Computed values

ordered Hf0.5Zr0.5N (space group P-6m2, hexagonal), +1.6% [1-100] uniaxial strain
functional: DFT-PBEsol
cell parameter a: 3.177 Å
lattice parameter c: 5.398 Å
density: 10.59 g/cm³
mean nearest-neighbour (NN) spacing: 2.254 Å
shortest N–neighbor distance in the first coordination shell: 2.248 Å
maximum distance from N to its first-shell neighbors: 2.300 Å

PdSe (space group P4_2/m, tetragonal), -2.4% [110] uniaxial strain
functional: DFT (r2SCAN)
N(E) within ~0.4 eV of EF: 0.151 states/eV per atom

RuIrGeSi (space group P4mm, tetragonal), +1% biaxial strain parallel to (001), zero out-of-plane strain
functional: SevenNet-l3i5 (machine-learned potential)
energy relative to the unstrained structure: 4.297 meV per atom
mean in-plane stress σ∥ (positive = tensile): 4.892 GPa

ordered Ga0.5Al0.5P (space group R3m, rhombohedral)
functional: DFT-PBEsol
density: 3.246 g/cm³
mean nearest-neighbour (NN) spacing: 2.361 Å
cell parameter a: 3.857 Å
lattice parameter c: 18.90 Å
mean P-site bond distance (CN = 4): 2.362 Å

GaY5N6 (space group P-6m2, hexagonal)
functional: MS2
mh* (harmonic average over directions): 0.325 mₑ

In3Cu5O4 (space group Cm, monoclinic), at 3 GPa
functional: DFT (r2SCAN)
remark: doubtful
N(E) within ~0.4 eV of EF: 0.173 states/eV per atom

In7AlP2As6 (space group Pm, monoclinic), at 4 GPa
functional: DFT-PBE
cell parameter a: 8.412 Å
lattice parameter b: 4.201 Å
lattice parameter c: 11.85 Å
density: 5.321 g/cm³
mean nearest-neighbour (NN) spacing: 2.533 Å
shortest In–neighbor distance in the first coordination shell: 2.524 Å

NaLiGa2Se4 (space group C2221)
functional: DFT-PBEsol
S-wave velocity of the polycrystalline material: 1.469 km/s
θD from elastic constants: 167.1 K

Bi2Te2Se, two-dimensional crystal, strained +1% along both in-plane axes
functional: HSE06@PBE
electron affinity χ: 4.48 eV

Cr3Ru3P2 (space group Pm)
functional: DFT-PBEsol
mean radius of the first coordination shell around the chromium site: 2.602 Å

GaBAsSb (space group Pmm2)
functional: PET-OMat-S (machine-learned potential)
remark: without LO-TO splitting
top zone-centre optical mode: 534 cm-1

In2AlAs3 (space group I-4m2, tetragonal)
functional: DFT (LDA)
remark: doubtful: it includes the strain energy of another functional's geometry
formation energy per atom: -0.28 eV per atom

Ca3BN2Br3 (space group R32, rhombohedral)
functional: DFT-PBEsol
mh* (harmonic average over directions): 2.663 mₑ

Ti (space group P6/mmm), +1% biaxial strain in the (10-10) plane
functional: MEAM (force field)
remark: without LO-TO splitting
top zone-centre optical mode: 203 cm-1

TiMo (space group Cmmm, orthorhombic), [010] axis strained by -2.4%, remaining dimensions unchanged
functional: DFT-PBE
minimum optical phonon frequency ω_min at the Γ point (imaginary modes negative): 169.7 cm-1

CaPbS2 (space group P4/mmm, tetragonal), lattice parameters set to CaPbSe2 values
functional: GLLB-SC
theoretical lowest direct bandgap: 2.008 eV

cubic PbTiO3
functional: DFT-PBE
remark: doubtful
average electron effective mass: 0.70 mₑ

LiI (space group Fm-3m)
functional: SCAN
average volume per atom: 27.3 A^3/atom
experiment: volume 27.00 Å³/atom (diffraction)

2H-AlP, at 1.5 GPa
functional: PBE+D3
static dielectric constant ε0: 10.2
experiment: AlP (zincblende, F-43m) at ambient pressure: static permittivity 9.8 (298 K)

Cs2NaAuCl6 (space group I4/mmm, tetragonal), +2.4% biaxial strain parallel to (110), zero out-of-plane strain
functional: DFT-PBE
mean nearest-neighbour (NN) spacing: 2.709 Å
shortest Cl–neighbor distance in the first coordination shell: 2.334 Å
maximum distance from Cl to its first-shell neighbors: 2.622 Å

Ga2AlN3 (space group P-3m1, trigonal), at 8 GPa
functional: DFT-PBE
remark: doubtful
mh* (harmonic average over directions): 0.756 mₑ

BiAs (space group R3m)
functional: PW91
minimum optical phonon frequency ω_min at the Γ point (imaginary modes negative): 107.0 cm-1

Sn3SiO8 (space group R-3)
functional: DFT-PBE
remark: without LO-TO splitting
top zone-centre optical mode: 686 cm-1

AgCu5Sn2 (space group Pm)
functional: DFT-PBE
N(E) within ~0.2 eV of EF: 0.263 states/eV per atom

Sr2TiRuO6 (space group I4/m, tetragonal)
functional: DFT-PBEsol
average volume per atom: 11.8 A^3/atom

SiO2 (space group Pccn, orthorhombic), under biaxial strain of +1% in the (100) plane
functional: DFT-PBEsol
average electron effective mass: 0.51 mₑ
experiment: SiO2 (amorphous): electron mass 0.5 m_e (film, tunnelling effective mass, thermally grown thin oxide, Fowler-Nordheim tunnelling)

MgP2TiSe6 (space group C2)
functional: DFT (LDA)
remark: not the ground state
total DOS at the Fermi energy: 0.599 states/eV per atom
spin polarization near EF: 66.39 %
maximum local spin moment: 0.652 Bohr magnetons

PdNi3Si4 (space group Pm, monoclinic), +1% [100] uniaxial strain
functional: GFN1-xTB (tight binding)
remark: doubtful: it relaxed to a cell whose proportions differ from the given one's by over 8%
energy relative to the unstrained structure: 0.274 meV per atom
applied uniaxial stress (σ > 0 for tension): 0.920 GPa

Au2Sb (space group P4/nmm, tetragonal), lattice parameters set to Cu2Sb values
functional: PW91
N(E) within ~0.2 eV of EF: 0.302 states/eV per atom

Ti2VTa2C5 (space group R-3m, rhombohedral), +3% biaxial strain parallel to (0001), zero out-of-plane strain
functional: DFT-PBE
N(E) within ~0.2 eV of EF: 0.391 states/eV per atom
energy relative to the unstrained structure: 37.64 meV per atom
mean in-plane stress σ∥ (positive = tensile): 18.21 GPa

GaBCO, two-dimensional crystal
functional: HSE03
remark: doubtful
E_vac − E_VBM: 6.71 eV

WSSe, two-dimensional crystal
functional: DFT-PBE
theoretical band gap: 1.70 eV